DFT results

HfSiSe (hafnium silicon selenide) (P4/nmm), (100) surface, 7.2 Å film | HSEsol | calculated smallest direct gap 0.227 eV
wurtzite indium(III) phosphide (P63mc), (10-10) surface, 14.4 Å film | HSE06@PBE | calculated smallest direct gap 1.599 eV [experimental value: InP (P63mc): band gap = 1.42 eV (nanostructure, 300 K, photoluminescence)]
3C-silicon carbide, aluminum on the silicon site, 1 in 16 | PW91 (remark: doubtful) | net spin moment of the cell 0.293 μB | largest spin moment on one atom 0.024 μB
ε-hafnium dihydride (I4/mmm), neutral hydrogen vacancy, 24-atom cell, H-rich | optB88-vdW (remark: doubtful: it includes the strain energy of another functional's geometry) | defect formation energy 0.78 eV
PdPt2Co3O6 (C2/m) | DFT-PBEsol | volume 10.1 Å³ per atom
AlSb (aluminum antimonide), indium on the aluminum site, 1 in 16 | DFT-PBEsol | lattice constant a 6.189 Å | mean distance from the doped site to its 4 nearest neighbours 2.796 Å | change in volume per atom 1.002 %
ZrTiSi2 (Pmc21), (010) surface, 5.1 Å film | DFT-PBEsol | work function 3.98 eV
NaCuCl2 (P3m1), (11-20) surface, 8.1 Å film | DFT-HSE06 | ionization potential 5.89 eV
WPb2 (P6222), (0001) surface, 12.7 Å film | DFT-PBE | surface energy 0.40 J/m²
PdSe2 (Pa-3) | DFT-PBEsol | volume 19.4 Å³ per atom [experimental value: PdSe2 (Pbca): volume = 21.20 Å³/atom (diffraction)]
Ba3AlAs3 (Cmce), potassium on the barium site (7-fold site), 1 in 12 | DFT-PBEsol | substitution energy 1.91 eV
LaIn3, thin film exposing the (111) face, about 8 Å thick | DFT-PBEsol | work function 3.55 eV
HfSnSe4 (C2/m), sheet, 1 layer | optB86b-vdW | calculated band gap 0.00 eV
ordered Ta0.5Nb0.5C (P-6m2), sulfur on the carbon site (next to 3 Nb and 2 Ta), 1 in 16 | DFT (LDA) | lattice constant a 3.695 Å | lattice constant c 4.412 Å | mean distance from the doped site to its 5 nearest neighbours 2.320 Å | change in volume per atom 2.498 %
Sn3Si4Ge7 (Cm), arsenic on the germanium site (site 5 of 7), 7.14% As | DFT-r2SCAN | calculated gap between filled and empty levels 0.000 eV
Ta2NbN3 (P-6), neutral Ta vacancy (6-fold site), 36-atom cell | DFT (LDA) | density of states within about 0.4 eV of the Fermi level 0.202 states/eV per atom